First-principles data

According to LDA, the (10$\bar{1}$0) surface of 2H-silicon carbide [P6$_3$mc, #186] (10.7 Å thick hydrogen-passivated film) has an electron affinity χ of 2.50 eV.
According to PW91, the (010) surface of M'-yttrium tantalate (10.8 Å thin film) has an electron affinity χ of 3.30 eV.
According to PBEsol, the (11$\bar{2}$0) surface of ordered Mg$_{0.75}$Hg$_{0.25}$S$_{0.25}$Te$_{0.75}$ [P3m1, #156] (6.7 Å thin film) has an electron affinity χ of 3.61 eV.
In the lab, the (110) surface of InP (F-43m) shows an electron affinity of 4.4 eV ((110) face, derived from the photoelectric threshold). According to PBEsol+D3(BJ), the (110) surface of indium phosphide (InP) (12.6 Å thin film) has an electron affinity χ of 4.25 eV.
According to LDA, a sheet of Ga2TeSe (remark: doubtful) has an electron affinity χ of 3.77 eV.
According to PW91, the (100) surface of potassium tetrafluoroaluminate (KAlF$_4$) [I$\bar{4}$m2, #119] (7.3 Å thin film) has an electron affinity χ of 2.57 eV.
As measured, HfO2 (phase not stated) has an electron affinity of 2.7 eV. According to PBEsol, the (110) surface of anatase HfO2 [I41/amd] (4.2 Å film) has an electron affinity χ of 2.47 eV.
At the PBEsol level, the (10$\bar{1}$0) surface of wurtzite aluminum phosphide [P6$_3$mc, #186] (13.4 Å thin film) shows an electron affinity χ of 4.05 eV.
At the PBEsol level, a slab model of the (101) surface of Sc$_2$BiO$_4$Br (approximately 7 Å thick, indexed in the ordered unit cell, with Se on the outermost O sites) shows an electron affinity χ of 3.69 eV.
At the PBE level, an ultrathin sheet of BiSb$_3$Te$_6$ shows an electron affinity χ of 4.25 eV.
According to HSEsol, a sheet of BiSbSe3 [R3m] (2 layers) (remark: doubtful) has an electron affinity χ of 5.01 eV.
According to PBEsol, an ultrathin sheet of platinum disulfide (PtS$_2$) [P$\bar{3}$m1, #164] (number of layers: 2) has an electron affinity χ of 4.59 eV.
At the HSE06 level, the (11$\bar{2}$0) surface of Al$_2$NP [P3m1, #156] (6.9 Å thin film) shows an electron affinity χ of 3.40 eV.
According to PBE, the (11$\bar{2}$0) surface of wurtzite beryllium telluride (12.0 Å thin film) has an electron affinity χ of 3.07 eV.
Experiment gives SnO (P4/nmm) an electron affinity of 3.8 eV (printed film about 4 nm thick, UPS). At the PBE0@PBE level, an ultrathin sheet of tin monoxide (SnO) [Pmn2$_1$, #31] (number of layers: 2) shows an electron affinity χ of 2.64 eV.
In experiments on In2O3 (Ia-3), the electron affinity is 4.5 eV. At the LDA level, the (0001) surface of corundum-type In2O3 [R-3c] (7.3 Å film) shows an electron affinity χ of 5.59 eV.
Experiment gives GeS (Pnma) an electron affinity of 4.11 eV (photoemission ionisation energy minus band gap). According to TPSS, an ultrathin sheet of α-germanium monosulfide (1L) has an electron affinity χ of 3.28 eV.
According to PBEsol, the (110) surface of zinc-blende tin carbide (3.6 Å thick hydrogen-passivated film) has an electron affinity χ of 2.05 eV.
At the SCAN level, the (110) surface of zinc-blende Si$_{0.5}$Ge$_{0.5}$ (9.9 Å thick hydrogen-passivated film) shows an electron affinity χ of 3.38 eV.
According to optB86b-vdW, the (10$\bar{1}$0) surface of Mg$_2$SnS$_3$ [P$\bar{3}$m1, #164] (16.4 Å thin film) has an electron affinity χ of 3.36 eV.
According to PBE+D3(BJ), a two-dimensional structure of rhombohedral HfZrTiS₆ (hafnium zirconium titanium sulfide) [R3, No. 146] (2-layer stack) has an electron affinity χ of 5.56 eV.
According to BLYP, the (001) surface of scheelite-type zirconium germanate (5.3 Å thin film) has an electron affinity χ of 3.60 eV.
At the LDA level, the (11$\bar{2}$0) surface of ordered Cd$_{0.5}$Hg$_{0.5}$S$_{0.5}$Se$_{0.5}$ [R3m, #160] (6.3 Å thin film) shows an electron affinity χ of 4.70 eV.
When InN (P63mc) is measured, the electron affinity is 5.7 eV. According to PBEsol, the (10$\bar{1}$0) surface of indium nitride (InN) (12.3 Å thin film) has an electron affinity χ of 4.98 eV.